First-principles data

[rigid-ion Morse (force field)] Ti2CaSrO6 [Cmcm], (010) biaxial strain, ε = -0.75%: V/N = 11.6 Å³/atom
[MACE-MPA-0 (machine-learned potential)] MnBiFe2O6 [R3], at 3 GPa: V/N = 11.9 Å³/atom
[PET-OMat-S (machine-learned potential)] Ni2Pt2GeSi3 [Pm], (001) biaxial strain, ε = +0.8%: V/N = 14.2 Å³/atom
[PBE+D3(BJ)] PTaF8 [Cmmm], under 1.5 GPa pressure: V/N = 14.1 Å³/atom
[GGA-PBEsol] Fe3SnGe2 [P-6m2], NSP calculation: V/N = 14.8 Å³/atom
[GGA-PBEsol] AlGaInAs3 [Imm2]: V/N = 24.5 Å³/atom
[revPBE] ordered Ge0.125Si0.875 [P-4m2]: V/N = 21.1 Å³/atom
[r2SCAN+D3(BJ)] BaAu5 [P6/mmm]: V/N = 21.9 Å³/atom; vs lab value: volume 21.23 Å³/atom (diffraction)
[GGA-PBEsol] zinc silicon nitride (ZnSiN2) [P3m1], (0001) biaxial strain, ε = +0.75%: V/N = 10.6 Å³/atom
[PET-OMAD-S (machine-learned potential)] CuPt-ordered Ga2PAs [R3m], +1% uniaxial strain along [11-20]: V/N = 21.5 Å³/atom
[SevenNet-0 (machine-learned potential)] CdSTe4 [Pmn21] (remark: doubtful: it relaxed to a cell whose proportions differ from the given one's by over 8%): V/N = 34.0 Å³/atom
[GGA-PBE] yttrium oxychloride (YOCl) [P4/nmm]: V/N = 17.2 Å³/atom; vs lab value: volume 16.75 Å³/atom (diffraction)